PET-MAD-S 1.6 (machine-learned potential) predicts that CaZn₂P₂ (P3̄m1, #164) (ε_biax = -2% in the (0001) plane) has a volume per atom of 18.5 Å3/atom. In the lab, unstrained CaZn2P2 (P-3m1) shows a volume of 19.31 Å³/atom (diffraction).
DFT-PBE predicts that SnSi₄CGe₄ (R3m, #160) has a volume per atom of 21.0 Å3/atom.
DFT-PBE gives PbSn4Se5 (I4/mmm) (-1.2% biaxial strain in the (001) plane) a volume per atom of 28.0 Å3/atom.
PET-OMAD-S+D3(BJ) (machine-learned potential) predicts that ordered GaSe₀.₈₇₅S₀.₁₂₅ (P3m1, #156) (under 0.5 GPa) has a volume per atom of 22.2 Å3/atom.
LDA+U predicts that ordered CuIn₀.₅Al₀.₅Se₂ (P3̄m1, #164) has a volume per atom of 23.6 Å3/atom.
PET-MAD-S 1.6 (machine-learned potential) gives AgInPBr (I2₁2₁2₁, #24) (under 4 GPa) a volume per atom of 25.7 Å3/atom.
SevenNet-0 (machine-learned potential) predicts that Sb2O5 (P21/c) (at 2.5 GPa) has a volume per atom of 11.6 Å3/atom. When Sb2O5 (C2/c) at ambient pressure is measured, the volume is 11.37 Å³/atom (diffraction).
GFN1-xTB (tight binding) gives Si₃Ge₂Sn (P3m1, #156) a volume per atom of 24.1 Å3/atom.
SevenNet-l3i5 (machine-learned potential) gives cubic Rb3Bi (Fm-3m) a volume per atom of 47.9 Å3/atom.
CHGNet 0.3.0 (machine-learned potential) predicts that Mn₂SeSO₈ (Amm2, #38) has a volume per atom of 13.3 Å3/atom.
SevenNet-0 (machine-learned potential) predicts that HfTaN₂ (P6̄m2, #187) (under 6 GPa) has a volume per atom of 10.9 Å3/atom.
SevenNet-l3i5 (machine-learned potential) predicts that CaSnSe₂ (R3̄m, #166) has a volume per atom of 28.0 Å3/atom.
PET-OMat-S (machine-learned potential) predicts that RuIr (R3̄m, #166) has a volume per atom of 14.1 Å3/atom.
DFT-PBE predicts that MoPdGe (P6̄2m, #189) (ε_biax = -1.5% in the (101̄0) plane) has a volume per atom of 15.3 Å3/atom.
DFT-PBEsol gives MgSnZn₂O₄ (P4̄2m, #111) (-1.6% axial strain in the [001] direction) a volume per atom of 13.4 Å3/atom.
MACE-MPA-0+D3(BJ) (machine-learned potential) gives In2SiGeO7 (Cm) a volume per atom of 12.7 Å3/atom.